ZnPt, (001)-oriented slab, about 7 Å thick by PW91 (remark: doubtful) => average DOS within approximately ±0.2 eV of the Fermi level 0.366 states/eV per atom
Ti6Pt7Al16 (Fm-3m), Sn-for-Al substitution (12-fold site), 1 in 16 by TPSS => average DOS within approximately ±0.4 eV of the Fermi level 0.375 states/eV per atom
In4P2AsSb (P-4m2), under -0.75% of biaxial strain in the (001) plane by GGA-PBEsol => calculated highest occupied to lowest unoccupied eigenvalue gap 0.000 eV
TaNSe(010) (P2_1/c), 8.6 Å film by GGA-PBEsol => surface energy per unit area 0.91 J m⁻²
orthorhombic NiGe (Pnma), (001) surface, 11.5 Å film by GGA-PBE => average DOS within approximately ±0.2 eV of the Fermi level 0.455 states/eV per atom
HfZrTi2N4 (P-1), Bi-for-Ti substitution, 1 in 8 by GGA-PBEsol => substitutional energy 8.17 eV
InPN2 (P3m1), sheet, 1 layer by PBE+D3(BJ) => enthalpy of formation 0.34 eV per atom
Ag2CuSn(100) (Pmmn), 7.1 Å film by GGA-PBE (remark: doubtful) => average DOS within approximately ±0.2 eV of the Fermi level 0.389 states/eV per atom
wurtzite GaAs(10-10) (P6_3mc), 6.9 Å film by LDA => surface energy per unit area 0.67 J m⁻² [measured: GaAs (F-43m): surface energy 0.73 J/m² (single crystal, (110) face, indentation bend fracture)]
In3La3TlGa2 (P3), Cd-for-Ga substitution (next to 3 In and 6 La), 1 in 6 by GGA-PBE => lattice parameter a 7.890 Å, cell length c 4.624 Å, average distance from the dopant site to its 9 nearest neighbors 3.244 Å, relative change in volume per atom 1.003 %
FeCo (Pm-3m), (110) surface, 11.9 Å film by GGA-PBEsol => surface energy per unit area 2.61 J m⁻²
ordered Sn0.125Si0.375Ge0.5 (P1), Bi-for-Ge substitution (site 1 of 4), 1 in 16 by r²SCAN => substitutional energy 1.46 eV
D022-ordered CrNi3(100), 3.5 Å film by revPBE (remark: not the ground state) => work function 4.27 eV
full-Heusler VMn2Al(110), 4.1 Å film by GGA-PBEsol (remark: doubtful) => average DOS within approximately ±0.2 eV of the Fermi level 0.882 states/eV per atom, spin polarization near the Fermi level -38.53 %, largest atomic spin magnetic moment 2.238 μB
LuN, (001)-oriented slab, about 10 Å thick by r²SCAN => ionisation energy 3.44 eV
beta-Ge3N4, neutral Ge vacancy, 28-atom cell by GGA-PBEsol => mean outward NN displacement Δr around the defect 0.022 Å, max. displacement of host atoms 0.244 Å
InScO3 (P6_3/mmc), neutral interstitial O, 30-atom cell, from the pure elements by MACE-MPA-0 (machine-learned potential) => energy of formation 1.07 eV
δ-WN(11-20), 11.4 Å film by GGA-PBEsol => work function 4.53 eV [measured: WN (phase not stated): work function 5 eV (capacitor top electrode material)]
ordered MoSe1.5Te0.5 (P-3m1) by HSE => calculated width of the largest electronic gap close to EF 0.924 eV, calculated highest occupied to lowest unoccupied eigenvalue gap 0.924 eV [measured: MoSe1.5Te0.5 (alloy, P63/mmc): optical gap 1.42 eV (1 layer, photoluminescence peak)]
Ba4Zr2SnPbO12 (I4/mmm) by MACE-MPA-0 (machine-learned potential) => cell volume per atom 15.5 Å³ per atom
Ta3Ge5Si (C2) by GGA-PBEsol => calculated VBM–CBM gap 0.00 eV
Cu2InGaSe4 (I-4), Hg-for-Ga substitution, 1 in 4 by MACE-MPA-0 (machine-learned potential) => substitutional energy 1.11 eV
SnSSe (P3m1), sheet, 4 layers by PBE+D3(BJ) => average nearest-neighbor distance ⟨dNN⟩ 2.642 Å, distance between the outermost atomic planes 20.93 Å, mean interlayer spacing ⟨d⟩ 5.968 Å
GaAl2PAs2(11-20) (P3m1), 4.0 Å film by GGA-PBEsol => average nearest-neighbor distance ⟨dNN⟩ 2.350 Å, slab thickness between the outermost nuclei 2.547 Å, separation of the closest pair of atoms 2.297 Å
KNaPd4O6 (R3m) by GGA-PBE => calculated VBM–CBM gap 0.20 eV
AgAl (P3m1), neutral H interstitial defect, 32-atom cell by revTPSS => average DOS within approximately ±0.4 eV of the Fermi level 0.329 states/eV per atom
TaSnS3Se (Pm), two-dimensional crystal, 2 layers by LDA (remark: doubtful) => work function 5.58 eV
Ga4TeSeS2, two-dimensional crystal by GGA-PBE => lattice parameter a 3.812 Å, b lattice parameter 6.560 Å, average nearest-neighbor distance ⟨dNN⟩ 2.425 Å, distance between the outermost atomic planes 5.054 Å, average distance d_avg from Ga to the 4 nearest atoms 2.479 Å
Al(111), 7.0 Å film by LDA => calculated VBM–CBM gap 0.00 eV [measured: bulk Al (Fm-3m): band gap 0 eV (a metal, no gap)]
zinc-blende ZnS (F-43m) by PBEsol+D3(BJ) => polycrystalline longitudinal sound velocity 5.253 km s⁻¹, shear sound speed (polycrystalline) 2.402 km s⁻¹, Debye temperature from elastic constants 304.2 K [measured: longitudinal speed of sound 5.38 km/s (sphalerite, isotropic polycrystalline average), transverse speed of sound 2.78 km/s (from the shear modulus and density), Debye temperature 315 K (zincblende)]
NiAg2Al3 (P4/mmm) by r²SCAN => calculated VBM–CBM gap 0.00 eV
Cd2ZnSSe2 (I-4m2), (100) surface, 6.3 Å film by MACE-MPA-0 (machine-learned potential) => surface energy per unit area 0.33 J m⁻²